AgHfNbO5 [C2/c]
functional: DFT (r2SCAN)
lowest Γ-point phonon frequency excluding acoustic modes (imaginary reported as negative): -55.09 cm-1
mean electronic dielectric constant ε∞: 3.980
zero-frequency electronic refractive index (directional average): 1.995

trigonal Hg₃Cd₅S₅Se₃ [P3m1, No. 156]
functional: DFT (r2SCAN)
lowest Γ-point phonon frequency excluding acoustic modes (imaginary reported as negative): 14.07 cm-1

orthorhombic MoCu₃ [Pmmn, No. 59]
functional: DFT-PBEsol
cell volume per atom: 12 Å³ per atom

tetragonal NiAu₂Si [I4/mmm, No. 139]
functional: DFT-PBEsol
E_f: 0.0 eV per atom

cubic Ir₂ZnGa [Fm-3m, No. 225]
functional: MS0
DOS within ~0.2 eV of EF: 0.236 states/eV per atom
average vF: 10.04 10⁵ m/s

WTiSi2 [P21/m]
functional: DFT-PBEsol
cell volume per atom: 14 Å³ per atom

tetragonal Re₃Si₄ [I4/mmm, No. 139]
functional: DFT (r2SCAN)
DOS within ~0.2 eV of EF: 0.382 states/eV per atom

hydrogen bromide phase III, P = 1.5 GPa
functional: vdW-DF-cx
cell volume per atom: 19 Å³ per atom
measured: HBr (Cmc21) at ambient pressure: volume = 23.36 Å³/atom (diffraction)

tetragonal Rb₂KTeH [P4/mmm, No. 123], +3% strain along the [100] axis, no transverse cell relaxation
functional: r²SCAN+D3(BJ)-ATM
static dielectric constant κ: 12

tetragonal V₂Ir₃Mg [P4/mmm, No. 123]
functional: SevenNet-l3i5 (machine-learned potential)
lowest Γ-point phonon frequency excluding acoustic modes (imaginary reported as negative): 70.20 cm-1

NbO [Pm-3m], +0.5% uniaxial strain along [111]
functional: DFT (r2SCAN)
cell length a: 4.221 Å
volumetric mass density: 7.214 g cm⁻³
mean NN distance: 2.110 Å
shortest O nearest-neighbour distance: 2.110 Å
longest O bond length in the first coordination shell: 2.110 Å
average strain perpendicular to the loading direction: -0.148 %
measured: unstrained NbO (Pm-3m): a = 4.21 Å (X-ray diffraction); unstrained NbO (cubic, Pm-3m): density = 7.3 g/cm³ (theoretical density)

tetragonal SnSe (tin monoselenide) [I4/m, No. 87]
functional: DFT (LDA)
E_f: -0.3 eV per atom
measured: SnSe (Pnma): formation enthalpy = -88.7 kJ/mol (298.15 K)

Rb6ICl5 [P-62m]
functional: r²SCAN+rVV10
electron band mass: 0.42 m_0

rhombohedral MgMn₂Zn₄O₇ [R3m, No. 160]
functional: DFT (r2SCAN)
remark: not the ground state
volumetric mass density: 4.922 g cm⁻³
mean NN distance: 1.979 Å
cell length a: 3.255 Å
lattice parameter c: 55.99 Å
⟨d⟩ from the Mn site to its 4 NNs: 2.033 Å

Mg3La [Pm-3m]
functional: HSEsol
DOS within ~0.2 eV of EF: 0.964 states/eV per atom
average vF: 3.723 10⁵ m/s

rhombohedral Sc₃As₂ [R-3m, No. 166]
functional: DFT (r2SCAN)
remark: without LO-TO splitting
highest-frequency Γ mode without LO–TO splitting: 258 cm-1

rhombohedral In₃Al₂P₂As₃ [R3m, No. 160]
functional: DFT (LDA)
remark: doubtful: it includes the strain energy of another functional's geometry
E_f: -0.3 eV per atom

hexagonal TiC (titanium carbide) [P-6m2, No. 187]
functional: PBEsol+DMFT
maximum long-time d-shell magnetic moment in the paramagnetic phase: 0.000 μB
maximum equal-time d-shell moment: 1.490 μB
quasiparticle mass renormalization: 1.069

tetragonal AgCuAl₄ [P4/mmm, No. 123], in the unit cell of AgCuGa₄
functional: MACE-MPA-0 (machine-learned potential)
remark: without LO-TO splitting
highest-frequency Γ mode without LO–TO splitting: 263 cm-1

CaYB4 [P6/mmm], on the lattice of CaScB4
functional: rev-vdW-DF2
theoretical E_gap: 0.0 eV

tetragonal Ag₂HgSnSe₄ [I-42m, No. 121]
functional: hybrid DFT (HSE06)
hole effective mass (harmonic mean over directions): 0.150 m_0

pyrite-type silica, P = 6 GPa
functional: WC
theoretical E_gap: 4.8 eV
measured: SiO2 (amorphous) at ambient pressure: band gap = 8.9 eV (approximate)

cubic RuPtZnAl [F-43m, No. 216]
functional: MACE-MPA-0 (machine-learned potential)
E_f: -0.6 eV per atom

orthorhombic WIn₂AsO₈ [Cmmm, No. 65]
functional: DFT (r2SCAN)
theoretical E_gap: 0.0 eV

MgZnInSn [P3m1]
functional: hybrid DFT (HSE06)
E_f: 0.1 eV per atom

wurtzite cadmium sulphide [P6₃mc, No. 186], +1.5% strain along the [1-100] axis, no transverse cell relaxation
functional: rSCAN
theoretical E_gap: 1.5 eV
measured: unstrained CdS (P63mc): band gap = 2.4 eV (bulk)

tetragonal Cr₂Tl [I4/mmm, No. 139]
functional: hybrid DFT (HSE06)
elastic constant C13: 121.3 GPa
elastic constant C33: 220.6 GPa
elastic constant C44: 99.13 GPa
polycrystalline Poisson's ratio ν (Hill average): 0.264
aggregate compressional wave velocity VP: 5.075 km/s
polycrystalline transverse sound velocity: 2.873 km/s

monoclinic TeSe₂ [C2, No. 5]
functional: HSE06+D3
cell volume per atom: 30 Å³ per atom

monoclinic InGaSSe [C2/m, No. 12]
functional: GW (G₀W₀@r²SCAN)
theoretical direct band gap: 2.508 eV

cubic TiAgZnAl [F-43m, No. 216]
functional: hybrid DFT (HSE06)
theoretical E_gap: 0.0 eV

orthorhombic In₂Ga₂As₂PSb [Cmm2, No. 35]
functional: DFT-PBEsol
E_f: -0.2 eV per atom

monoclinic Cd₂Zr₃O₈ [C2/m, No. 12], -0.8% [001] uniaxial strain
functional: DFT (r2SCAN)
cell length a: 10.68 Å
b: 6.461 Å
lattice parameter c: 5.491 Å
volumetric mass density: 5.659 g cm⁻³
mean NN distance: 2.098 Å
shortest O nearest-neighbour distance: 2.053 Å